Computed values

| formula | symmetry | system | theory | result | observed |
|---|---|---|---|---|---|
| Cr3Si11O16Se9 | R-3m | - | r²SCAN+rVV10 | calculated least direct gap 1.70 eV | - |
| Ca₂PbI₆ (calcium lead iodide) | P-3m1, #164 | - | r²SCAN+rVV10 | Debye mean of the sound speeds 1.38 km/s; highest sound speed in any direction 2.61 km/s; lowest sound speed in any direction 1.00 km/s; acoustic impedance of a polycrystal 10.7 MRayl; least lattice thermal conductivity at 300 K by Cahill's model 0.22 W/(m K) | - |
| Li4SiO4 | Cmcm | - | DD-r²SCANH | excess of the least direct gap over the band gap by DD-r2SCANH 0.00 eV | - |
| CuHgO2 | I41/a | element: Cu | PBEsol+U+V (U and V by linear response) | largest moment of an atom by PBEsol+U+V 0.68 μB | - |
| Ni₂₁Ga₂B₆ (nickel gallium boride) | Fm-3m, #225 | - | DFT-r2SCAN | volume 9.6 Å³ per atom | - |
| Rb₂LiLuCl₆ (rubidium lithium lutetium chloride) | Fm-3m, #225 | - | r²SCANh | calculated least direct gap 6.66 eV; density 3.48 g/cm³; energy above competing phases -14 meV/atom | - |
| TiMnFeSi | F-43m | - | DFT-r2SCAN | magnetic moment 0.25 μB per atom | - |
| Sc-Fe-Co compound ScFeCo | Imma, #74 | - | DFT-r2SCAN | density 6.20 g/cm³; energy above competing phases -8 meV/atom; cohesive energy 4.75 eV/atom; states at Fermi level 0.50 per eV per atom | - |
| Al₂CuN₄P | I-4, #82 | - | HSEsol | calculated band gap 3.70 eV | - |
| Ti-Cu compound Ti₂Cu | I4/mmm, #139 | - | DFT-r2SCAN | density 5.80 g/cm³; cohesive energy 4.54 eV/atom; states at Fermi level 0.45 per eV per atom | - |
| Br₇Ir₃Te | P3m1, #156 | - | DFT-r2SCAN | calculated least direct gap 1.47 eV | - |
| PuNi4Cd | F-43m | - | DFT-r2SCAN | magnetic moment 0.07 μB per atom | - |
| Ba₂HgWO₆ (barium mercury tungsten oxide) | I4/m, #87 | - | HSEsol | calculated least direct gap 3.88 eV; density 8.62 g/cm³; energy above competing phases 34 meV/atom | - |
| SrTa2O6 | P4/mmm | ion: Li, by: interstitial | the learned potential PET-MAD (on structures that it relaxed and DFT didn't) | migration barrier for interstitial Li, by a learned potential 0.23 eV; migration barrier for interstitial Li in all three directions, by a learned potential 3.37 eV | - |
| Bi₂Br₄O₂Pt | Pnnm, #58 | - | r²SCAN+rVV10 | magnetic moment 0.00 μB per atom | - |
| PbYMn₂O₆ (lead yttrium manganese oxide) | Pmc2₁, #26 | - | DFT-r2SCAN | largest atomic moment 2.99 μB; magnetisation 0.72 T; size of the spin polarisation at Fermi level 100 %; lead of parallel spins over the best other order 31 meV per magnetic atom | - |
| Cs2HgI4 | P21/m | - | DFT-PBE | formation energy -1.06 eV per atom | - |
| FSbTe | P6₃mc, #186 | - | r²SCAN+D4 | density 5.68 g/cm³; energy above competing phases 139 meV/atom | - |
| V₂MoO₈ (vanadium molybdenum oxide) | P1, #1 | - | r²SCAN+rVV10 | volume 14.8 Å³ per atom | V2MoO8 (Cmm2): volume 13.18 Å³/atom (diffraction) |
| As₂Co₃O₆ | I-43m, #217 | - | r²SCAN+U | largest atomic moment 2.49 μB; magnetisation 0.00 T; lead of parallel spins over the best other order -24 meV per magnetic atom | - |
| CuFeF₆ (copper iron fluoride) | P2/c, #13 | - | DFT-PBE | largest atomic moment 3.37 μB; magnetisation 0.00 T; size of the spin polarisation at Fermi level 0.0 %; lead of parallel spins over the best other order -53 meV per magnetic atom | - |
| KYMn₂O₆ (potassium yttrium manganese oxide) | Cmmm, #65 | - | DFT-r2SCAN | formation energy -2.46 eV per atom | - |
| B₉O | C2/m, #12 | - | DFT-HSE06 | calculated band gap 3.56 eV | - |
| TlHgF3 | P63mc | - | DFT-HSE06 | volume 24.4 Å³ per atom | - |
| La₂ZnNiO₆ (lanthanum zinc nickel oxide) | R-3, #148 | - | r²SCAN+U | density 7.19 g/cm³; energy above competing phases 2 meV/atom | - |
| Pt2CuGa3 | P-4m2 | - | a learned potential, which relaxed it where DFT didn't | volume, as a learned potential alone relaxes it 16.81 Å³ per atom; formation energy, as a learned potential alone relaxes it -0.437 eV per atom; energy above rivals, as a learned potential alone relaxes it 115 meV per atom | - |
| perovskite NaO₃W | - | - | DFT-r2SCAN | volume 11.7 Å³ per atom | volume 11.41 Å³/atom (diffraction) |
| Mn2ScNbO6 | R3 | - | r²SCAN+U | volume 11.6 Å³ per atom | - |
| Br₂GeI₄Pt | P1, #1 | - | rev-vdW-DF2 | energy above competing phases 44 meV/atom | - |
| H₂KN₃ | Cmme, #67 | start: HSE06 | derived from G0W0@HSE06 | widening of HSE06's gap by G0W0 2.98 eV | - |
| V2FePt3 | Cmmm | - | DFT-r2SCAN | calculated band gap 0.00 eV | - |
| Li₃Si (lithium silicide) | C2/m, #12 | - | DFT-PBE | magnetic moment 0.00 μB per atom | - |